Computed values

Formula & Symmetry & System & Theory & Atomic volume [Å3/atom] & experiment \\
\hline
Bi4O4TeSe & Cmmm & +1% uniaxial strain along [010] & MACE-MPA-0 (machine-learned potential) & 20.0 & - \\
GeSi9 & R3m & +1.5% biaxial strain in the (0001) plane & GFN1-xTB (tight binding) & 22.7 & - \\
tetragonal cesium superoxide & - & - & LDA & 20.8 & volume = 24.55 Å³/atom (diffraction) \\
ordered Mg$_{0.25}$Zn$_{0.75}$O & No. 25 & (001) plane strained biaxially by +0.75% & SCAN & 11.8 & - \\